First-principles data

K2SSbScTe3 (Pm), +1.2% uniaxial strain along [001] | r2SCAN | cell volume per atom 32.3 Å³/atom
ordered ZnS0.25Se0.75 (I-42m), +1% uniaxial strain along [001] | Stillinger-Weber (force field) | cell volume per atom 22.2 Å³/atom
C4Ca3Fe4La (I4mm) | PBEsol | cell volume per atom 15.9 Å³/atom
PoS2 (P-1) | r²SCAN+D3(BJ) | cell volume per atom 27.0 Å³/atom
Au3Mg2Sc2Zn (P-4m2) | HSE12s | cell volume per atom 18.5 Å³/atom
Br7RbSc2 (Cmmm) | LDA | cell volume per atom 29.3 Å³/atom
Co3Ni2Pd (P-6m2) | PET-OMat-S (machine-learned potential) | cell volume per atom 11.7 Å³/atom
Fr2CuAgTiS4 (C222), +2% uniaxial strain along [010] | rVV10 | cell volume per atom 27.8 Å³/atom
ordered Sr2Zn0.5Cd0.5Bi2 (Cm) | r2SCAN | cell volume per atom 34.9 Å³/atom
Ni5Sb (Cmmm) | r2SCAN | cell volume per atom 11.8 Å³/atom
GeMn4Pd4 (I4/mmm) | PET-OMat-S (machine-learned potential) (remark: not the ground state) | cell volume per atom 14.9 Å³/atom
AgAl3Ti2 (Cmmm), -0.75% biaxial strain in the (010) plane | EAM (force field) (remark: doubtful: it relaxed to a cell whose proportions differ from the given one's by over 8%) | cell volume per atom 17.3 Å³/atom
copper thiophosphate (Pmn21), -0.5% biaxial strain in the (010) plane | PBEsol | cell volume per atom 16.6 Å³/atom [observed: unstrained Cu3PS4 (Pmn21): volume 17.52 Å³/atom (diffraction)]
BaCaAg2Sn2 (Imm2), -2.25% biaxial strain in the (100) plane | HSE06 | cell volume per atom 27.0 Å³/atom
BaAs (P-6m2) | r2SCAN | cell volume per atom 36.5 Å³/atom
AgMnO2 (C2/m), +1% biaxial strain in the (100) plane | HISS (remark: not the ground state) | cell volume per atom 12.7 Å³/atom
LaPdYZn (F-43m) | PET-MAD-S 1.6 (machine-learned potential) | cell volume per atom 23.5 Å³/atom
Ag2CdSiSe2Te2 (C2) | SevenNet-0+D3(BJ) (machine-learned potential) | cell volume per atom 27.6 Å³/atom
chromium nitride (I4/mmm) | SCAN+rVV10 | cell volume per atom 8.9 Å³/atom [observed: CrN (Fm-3m): volume 8.92 Å³/atom (diffraction)]
AuCuPtZn (Pmmm) | PBEsol | cell volume per atom 14.1 Å³/atom
monoclinic dicopper tin trisulfide, at 9 GPa | LDA | cell volume per atom 17.7 Å³/atom [observed: Cu2SnS3 (Cc) at ambient pressure: volume 20.06 Å³/atom (293 K, diffraction)]
LaAlGa2O6 (R-3) | SevenNet-0 (machine-learned potential) | cell volume per atom 12.7 Å³/atom
AlAs2In2P (Cm) | SevenNet-l3i5+D3(BJ) (machine-learned potential) | cell volume per atom 25.6 Å³/atom
Sr3CaS2O2 (P4/mmm) | AM05 | cell volume per atom 21.9 Å³/atom